Computed values

We ran MS-B86bl on Sn2InN [R3m] and found that its formation energy is 0.34 eV per atom.
When Na2AgF3 [Immm] is calculated with DFT (PBEsol), the volume is 13.3 Å³ per atom.
We ran rev-vdW-DF2 on AuPS2 [Pm] and found that its shear modulus (Hill average) is 14.60 GPa, its Young's modulus (Hill average) is 37.38 GPa and its Poisson's ratio (Hill average) is 0.280.
We ran DFT (PBEsol) on RuPt2Zn [I-4m2] and found that its lowest optical phonon at the zone centre (negative if imaginary) is 129.1 cm⁻¹, its resistivity from phonons at 300 K (in the basal plane) is 38.64 μΩ cm, its resistivity from phonons at 300 K (along c) is 64.86 μΩ cm, its electron-phonon coupling constant λ is 0.367 and its electrons' mean free path at 300 K is 4.436 nm.
We ran PET-OMAD-S (machine-learned potential) on Hf2TiPt9 [P-3m1] (-1.5% biaxial strain in the (0001) plane) and found that its volume is 15.2 Å³ per atom.
We ran PET-MAD-S 1.6 (machine-learned potential) on Mg2Cd3SeTe4 [R3m] and found that its lowest optical phonon at the zone centre (negative if imaginary) is 20.77 cm⁻¹.
We ran PET-OMat-S (machine-learned potential) on Zn3S2Te [I-4m2] and found that its formation energy is -0.65 eV per atom.
When Sc2HfN3 [Immm] is calculated with DFT (PBEsol) (remark: without LO-TO splitting), the highest zone-center phonon is 573 cm⁻¹.
When Li3VTe4 [P-43m] is calculated with PET-MAD-S 1.6 (machine-learned potential), the volume is 35.2 Å³ per atom.
When AgCoSe2 [I-42d] is calculated with PBEsol+DMFT, the largest lasting moment of a d shell in the paramagnet is 2.764 μB and the largest instantaneous moment of a d shell is 2.885 μB.
When Pd2Ga2Ge [P-3m1] is calculated with r2SCAN+D3(BJ)-ATM, the formation energy is -0.39 eV per atom.
We ran DFT (PBEsol) on rock-salt AgCl [Fm-3m] (-0.8% [111] uniaxial strain) and found that its calculated band gap is 0.71 eV. Experiment gives unstrained AgCl (Fm-3m) a band gap of 3.0 eV.
We ran DFT (r2SCAN) on SnGeMo2O8 [Imm2] (remark: not the ground state) and found that its density is 6.392 g/cm³, its mean distance to the nearest neighbour is 1.946 Å, its lattice constant a is 6.519 Å, its lattice constant b is 6.527 Å, its lattice constant c is 6.243 Å and its mean distance from Sn to its 6 nearest neighbours is 2.054 Å.
When Ca2HfZrP4 [P2/m] is calculated with hybrid DFT (HSE06), the volume is 21.0 Å³ per atom.
When ZrPdGa [Cm] is calculated with DFT (r2SCAN), the density is 8.668 g/cm³, the mean distance to the nearest neighbour is 2.719 Å and the mean distance from Zr to its 12 nearest neighbours is 2.998 Å.
We ran hybrid DFT (HSE06) on AgHg2Cu3 [P-3m1] and found that its calculated band gap is 0.00 eV.
We ran PBEsol+DMFT on HfZrRu2Sb2 [P-4m2] (-1.2% [110] uniaxial strain) and found that its calculated band gap is 0.00 eV.
We ran DFT (r2SCAN) on ScNiAs [F-43m] and found that its density is 6.082 g/cm³, its mean distance to the nearest neighbour is 2.511 Å, its lattice constant a is 5.799 Å and its mean distance from the Ni site to its 8 nearest neighbours is 2.511 Å.
When Ag2CdSnSe2S2 [Pm] is calculated with r2SCAN+rVV10, the volume is 25.9 Å³ per atom.
When Bi2SSe2 [Pnnm] is calculated with MACE-MPA-0 (machine-learned potential), the volume is 31.5 Å³ per atom.
When Ca4ZnCuO6 [C2/m] is calculated with DFT (r2SCAN) (remark: doubtful), the electron effective mass is 2.18 electron masses.
We ran r2SCAN+rVV10 on SnIn2S2Te2 [R3m] and found that its volume is 26.9 Å³ per atom.
We ran hybrid DFT (HSE06) on GaBNP [Pmc21] (in the unit cell of AlBNP) and found that its calculated band gap is 0.97 eV.
When Ti2CSi [P63/mmc] is calculated with HSE12, the volume is 12.6 Å³ per atom.
We ran DFT (PBEsol) on Ba2ZnO2BrCl [Cm] and found that its electron effective mass is 0.41 electron masses.
When BaSn2O3 [C2/c] is calculated with vdW-DF2, the hole mass (harmonic mean over directions) is 0.765 m_e, the shear modulus (Hill average) is 17.14 GPa, the Young's modulus (Hill average) is 44.91 GPa, the Poisson's ratio (Hill average) is 0.310 and the longitudinal speed of sound in a polycrystal is 3.518 km/s.
We ran DFT (r2SCAN) on BaMgZnGa2 [F222] and found that its volume is 23.7 Å³ per atom.
When rhombohedral Al4C3 [R-3m] (+2.4% [11-20] uniaxial strain) is calculated with hybrid DFT (HSE06), the calculated band gap is 1.84 eV. In experiments on unstrained Al4C3 (R-3m), the band gap is 2.3 eV (single crystal, optical absorption).
We ran optB88-vdW on TaRh2Ru [P4/mmm] and found that its volume is 14.8 Å³ per atom.
We ran PET-MAD-S 1.6 (machine-learned potential) on La3Y3Bi3Te2Se [Cm] (remark: without LO-TO splitting) and found that its highest zone-center phonon is 146 cm⁻¹.
When LaRu2RhB2 [Cmmm] is calculated with MVS, the calculated band gap is 0.00 eV.
When Sr2TeBr2 [R-3m] (+1.5% [0001] uniaxial strain) is calculated with rVV10, the calculated band gap is 2.66 eV.